DFT results

* NbPt₃ (Pm3̄m): MACE-MPA-0 (machine-learned potential) cell volume per atom 16.0 Å3/atom [measured: NbPt3 (P21/m): volume = 15.35 Å³/atom (diffraction)]
* Se₂Br (C2/m): DFT-LDA cell volume per atom 26.0 Å3/atom
* SrAg₄Sb₂ (R3̄m): MACE-MPA-0 (machine-learned potential) cell volume per atom 23.9 Å3/atom [measured: volume = 23.19 Å³/atom (295 K, diffraction)]
* PtNi₄ (I4/m): r2SCAN meta-GGA cell volume per atom 11.6 Å3/atom
* HfIr₂Ga (I4/mmm): HSE06 hybrid DFT cell volume per atom 15.5 Å3/atom
* FePbF₆ (Fm3̄m): PET-OMat-S (machine-learned potential) cell volume per atom 18.7 Å3/atom
* ReB3 (R-3m): DFT-LDA cell volume per atom 8.9 Å3/atom
* BaMnGe (P4/nmm), at 4 GPa: SevenNet-l3i5 (machine-learned potential) (remark: doubtful: it relaxed to a cell whose proportions differ from the given one's by over 8%) cell volume per atom 24.0 Å3/atom [measured: BaMnGe (P4/nmm) at ambient pressure: volume = 26.93 Å³/atom (diffraction)]
* Ta₃Pt₄Cu (Pmmm): HISS cell volume per atom 15.4 Å3/atom
* Nb₃C₂ (P4/mbm): DFT (PBEsol) cell volume per atom 11.8 Å3/atom
* RbTcF₆ (Fm3̄m): BEEF-vdW cell volume per atom 26.7 Å3/atom
* SnMoS₂Se₂ (P6̄m2): vdW-DF3-opt2 cell volume per atom 21.3 Å3/atom
* GeSi₇ (Cmm2): DFT (PBEsol) cell volume per atom 21.5 Å3/atom
* BaIn₂Te₂Se₂ (C2): MACE-MPA-0 (machine-learned potential) cell volume per atom 36.4 Å3/atom
* Ga2AlBP4 (Amm2), -1.5% uniaxial strain along [010]: r²SCAN+D4 cell volume per atom 17.8 Å3/atom
* HfSn₂PtS₈ (C2/m), -1.5% biaxial strain in the (100) plane: r2SCAN meta-GGA cell volume per atom 22.4 Å3/atom
* Sn3Ge2 (Imm2): AM05 cell volume per atom 30.2 Å3/atom
* Ta₃Ga₂B₂ (Immm): HSE12 cell volume per atom 13.1 Å3/atom
* PdAu₂Zn₂ (R3̄m), at 1.5 GPa: SevenNet-0 (machine-learned potential) cell volume per atom 15.7 Å3/atom
* SrLiBi (P6₃/mmc): SCAN cell volume per atom 29.4 Å3/atom
* V₇Cr (I4/mmm): HSE06 hybrid DFT cell volume per atom 12.7 Å3/atom
* Sc4In2C (I4/mmm): SOGGA cell volume per atom 20.7 Å3/atom
* MgScRh (I4mm): r²SCAN+rVV10 cell volume per atom 18.2 Å3/atom
* SrRh₂GeAs (Fmm2): r2SCAN meta-GGA cell volume per atom 19.2 Å3/atom